BaO (space group Pm-3n) by r2SCAN+rVV10 shifted to the HSE06 gap => static refractive index n(0) 1.69, electronic dielectric constant 2.85, index of refraction at 589 nm 1.73, direct absorption onset at α = 1 μm⁻¹ 3.26 eV, calculated absorption onset relative to the band gap 1.17 eV, direct absorption onset at α = 10 μm⁻¹ 4.37 eV; vs measured: BaO (Fm-3m): refractive index 1.9 (300 K, over 400-700 nm), electronic permittivity 3.83
Br8Ga2InK (space group P-3) by r2SCAN+rVV10 shifted to the HSE06 gap => static refractive index n(0) 1.86, electronic dielectric constant 3.48, index of refraction at 589 nm 1.93, long-wavelength Δn 0.042, double refraction for 589 nm light 0.053, V-number 19
BrClCs4F2 (space group P2/m) by r2SCAN+rVV10 shifted to the HSE06 gap => static refractive index n(0) 1.61, electronic dielectric constant 2.58, index of refraction at 589 nm 1.62, long-wavelength Δn 0.020, double refraction for 589 nm light 0.022, V-number 49
C8H8Cl2O4S (space group P-1) by r2SCAN+rVV10 shifted to the HSE06 gap => static refractive index n(0) 1.71, electronic dielectric constant 2.92, index of refraction at 589 nm 1.73, long-wavelength Δn 0.094, double refraction for 589 nm light 0.101, V-number 44
Ba3IrO6 (space group Fm-3m) by r2SCAN shifted to the HSE06 gap => static refractive index n(0) 2.27, electronic dielectric constant 5.16, index of refraction at 589 nm 2.60, direct absorption onset at α = 1 μm⁻¹ 2.38 eV, calculated absorption onset relative to the band gap 0.58 eV, direct absorption onset at α = 10 μm⁻¹ 2.45 eV
AgCsHfSe3 (space group P2_1/m) by r2SCAN+rVV10 shifted to the HSE06 gap => static refractive index n(0) 2.58, electronic dielectric constant 6.66, index of refraction at 589 nm 2.89, long-wavelength Δn 0.237, double refraction for 589 nm light 0.437, direct absorption onset at α = 1 μm⁻¹ 1.78 eV
CuLuSSe2Sr (space group Cmcm) by r2SCAN shifted to the HSE06 gap => static refractive index n(0) 2.53, electronic dielectric constant 6.39, index of refraction at 589 nm 2.69, long-wavelength Δn 0.058, double refraction for 589 nm light 0.067, direct absorption onset at α = 1 μm⁻¹ 2.81 eV
S2SnSr (space group Cm) by r2SCAN+rVV10 shifted to the HSE06 gap => static refractive index n(0) 3.13, electronic dielectric constant 9.78, index of refraction at 589 nm 3.61, long-wavelength Δn 0.532, double refraction for 589 nm light 0.556, direct absorption onset at α = 1 μm⁻¹ 0.89 eV
CaRuF6 (space group R-3) by r2SCAN shifted to the HSE06 gap => static refractive index n(0) 1.56, electronic dielectric constant 2.45, index of refraction at 589 nm 1.60, long-wavelength Δn 0.023, double refraction for 589 nm light 0.035, direct absorption onset at α = 1 μm⁻¹ 2.53 eV
LiV2F10·2H2O (space group P1) by r2SCAN+U+rVV10 shifted to the HSE06 gap => static refractive index n(0) 1.64, electronic dielectric constant 2.69, index of refraction at 589 nm 1.69, long-wavelength Δn 0.077, double refraction for 589 nm light 0.086, direct absorption onset at α = 1 μm⁻¹ 2.06 eV
Ga6GeTe10 (space group C2) by r2SCAN+rVV10 shifted to the HSE06 gap => static refractive index n(0) 3.15, electronic dielectric constant 9.92, index of refraction at 589 nm 3.77, long-wavelength Δn 0.066, double refraction for 589 nm light 0.094, direct absorption onset at α = 1 μm⁻¹ 1.71 eV
Ba3Cu2F12 (space group Pnnm) by r2SCAN shifted to the HSE06 gap => static refractive index n(0) 1.68, electronic dielectric constant 2.82, index of refraction at 589 nm 1.73, long-wavelength Δn 0.027, double refraction for 589 nm light 0.040, V-number 16
Br8Cs3Na3Pb (space group R-3m) by r2SCAN+rVV10 shifted to the HSE06 gap => static refractive index n(0) 1.76, electronic dielectric constant 3.09, index of refraction at 589 nm 1.80, long-wavelength Δn 0.001, double refraction for 589 nm light 0.000, V-number 25
AsBaCaF (space group P4/nmm) by r2SCAN+rVV10 shifted to the HSE06 gap => static refractive index n(0) 2.35, electronic dielectric constant 5.52, index of refraction at 589 nm 2.63, long-wavelength Δn 0.003, double refraction for 589 nm light 0.077, direct absorption onset at α = 1 μm⁻¹ 2.43 eV
F5GaK2 (space group C2/m) by r2SCAN shifted to the HSE06 gap => static refractive index n(0) 1.42, electronic dielectric constant 2.03, index of refraction at 589 nm 1.43, long-wavelength Δn 0.008, double refraction for 589 nm light 0.008, V-number 110
Fr3IO6Rb2 (space group C2/m) by r2SCAN shifted to the HSE06 gap => static refractive index n(0) 1.81, electronic dielectric constant 3.28, index of refraction at 589 nm 1.85, long-wavelength Δn 0.022, double refraction for 589 nm light 0.028, V-number 31